DFT results

MnPS3 (C2/m), +1.5% uniaxial strain along [010]
functional: rev-vdW-DF2
maximum local spin moment: 4.164 μB
energy relative to the unstrained structure: 1.077 meV/atom
axial stress under uniaxial loading (tensile positive): 1.255 GPa
experimental value: unstrained MnPS3 (monoclinic layered, antiferromagnetic, C2/m): ordered moment = 4.43 μB (for Mn, neutron powder diffraction)

GaCrS<sub>2</sub>Br<sub>2</sub> (Pmm2, No. 25)
functional: rev-vdW-DF2
maximum local spin moment: 2.840 μB

MnMgTe<sub>2</sub> (P-4m2, No. 115)
functional: DFT-PBE
maximum local spin moment: 4.167 μB

NiCoO<sub>2</sub> (P2/m, No. 10), +1.6% isotropic strain within the (100) plane
functional: DFT-PBE
maximum local spin moment: 2.415 μB
energy relative to the unstrained structure: 3.214 meV/atom
mean in-plane normal stress in the tension-positive convention: 3.685 GPa